- LiTaO3 [Cmcm]: DFT (PBEsol) theoretical minimum direct band gap 3.719 eV [expt.: LiTaO3 (R3c): smallest direct gap = 4.9 eV (298 K)]
- Lu₄AgLi₃Se₈ [P3̄m1]: SCAN theoretical minimum direct band gap 1.654 eV
- B-Ta2O5 [C2/c], -4.5% uniaxial strain along [100], other dimensions held: evGW@r2SCAN theoretical minimum direct band gap 5.764 eV [expt.: unstrained Ta2O5 (Amm2): band gap = 4.0 eV (powder, diffuse reflectance)]
- Cu₃Bi₂YO₆ [C2/m]: DFT (PBEsol) theoretical minimum direct band gap 1.609 eV
- ordered Zr₀.₅Ti₀.₅O₂ [I4̄m2]: HSE06 hybrid DFT theoretical minimum direct band gap 4.095 eV [expt.: Zr0.5Ti0.5O2 (alloy, Pbcn): band gap = 3.65 eV (diffuse reflectance at room temperature)]
- scheelite-type yttrium orthovanadate [I4₁/a]: r2SCAN meta-GGA theoretical minimum direct band gap 3.120 eV [expt.: YVO4 (zircon, I41/amd): band gap = 3.8 eV (single crystal, optical absorption and reflectance)]
- RuMn₂C₆As₆ [P3̄1m]: WC (remark: not the ground state) theoretical minimum direct band gap 0.550 eV
- C₂₀H₂₀S₂ [P1̄], at 2 GPa: HSE06+D3 theoretical minimum direct band gap 3.356 eV
- BiAlMg₂O₆ [R3], +0.8% (0001) biaxial strain: HSE06 hybrid DFT theoretical minimum direct band gap 3.281 eV, total energy per atom referenced to zero strain 1.434 meV atom⁻¹, avg. in-plane stress (+ = tension) 2.968 GPa
- Sr2ZrSnO6 [Pmm2]: HISS theoretical minimum direct band gap 6.565 eV
- Cd2ZnS2Te [P3m1], -0.75% uniaxial strain along [1-100]: HSE12s theoretical minimum direct band gap 0.518 eV
- ordered Mg₀.₂₅Cd₀.₇₅Po [P4̄3m]: revM11 theoretical minimum direct band gap 3.945 eV
- Pb2CdSnTe4 [R3m], -1% uniaxial strain along [0001]: HSE06 hybrid DFT (remark: doubtful: the cell may not be fully relaxed) theoretical minimum direct band gap 0.930 eV, total energy per atom referenced to zero strain 0.597 meV atom⁻¹
- ordered Mg₀.₅Zn₀.₅Se [R3m], +2.4% (101̄0) biaxial strain: DFT (PBEsol) theoretical minimum direct band gap 1.351 eV
- BiBa₅PO₂ [Cm]: DFT-LDA theoretical minimum direct band gap 1.096 eV
- NbLa₃O₇ [Pnma], -2.4% (100) biaxial strain: HISS theoretical minimum direct band gap 5.053 eV, direction-averaged hole mass mh (harmonic mean) 1.869 m_e
- Zn₄P₆N₁₂S [I4̄3m], ε = -4.5% along [111], all other strain components zero: HSE06 hybrid DFT theoretical minimum direct band gap 6.103 eV
- Mg₃Pb₃S₂Se₄ [P3̄m1]: HSE12s theoretical minimum direct band gap 1.305 eV
- C₁₆H₁₁IO [P1]: HSE06+D3 theoretical minimum direct band gap 3.027 eV, direction-averaged hole mass mh (harmonic mean) 2.805 m_e
- Al₄PAsSb₂ [Amm2], at 1 GPa: HSE06 hybrid DFT theoretical minimum direct band gap 1.286 eV
- Sc₂GaN₃ [Cmcm], +3% (100) biaxial strain: DFT (PBEsol) theoretical minimum direct band gap 1.574 eV
- AlBi₂S₄I [C2/m]: r2SCAN meta-GGA theoretical minimum direct band gap 1.775 eV
- silver aluminium telluride [I4̄2d], at 3 GPa: HSE06 hybrid DFT theoretical minimum direct band gap 2.312 eV [expt.: AgAlTe2 (I-42d) at ambient pressure: band gap = 2.35 eV]
- BaPbHgO2Cl2 [Cm]: DFT-LDA theoretical minimum direct band gap 2.895 eV
- HgZn₅SiO₈ [Immm]: r2SCAN+D3(BJ) theoretical minimum direct band gap 0.370 eV
- Sc₄PbBaO₈ [F4̄3m]: r2SCAN meta-GGA theoretical minimum direct band gap 3.359 eV
- chalcopyrite cadmium tin arsenide: HSE06 hybrid DFT theoretical minimum direct band gap 0.214 eV [expt.: band gap = 0.26 eV]
- InAg₂BS₄ [I4̄]: DD-RSH-CAM theoretical minimum direct band gap 2.657 eV
- Rb2MgHgF6 [Fm-3m]: HSE12 theoretical minimum direct band gap 5.688 eV
- C₄H₉NO₂Se [P1̄], with the lattice vectors of C₄H₉NO₂S: DFT-LDA theoretical minimum direct band gap 3.811 eV
- Ba2TlPCl2 [P-6m2], -1.5% uniaxial strain along [1-100]: r2SCAN meta-GGA theoretical minimum direct band gap 0.833 eV
- Rb2PtF6 [P-3m1]: HSE06@PBE theoretical minimum direct band gap 4.828 eV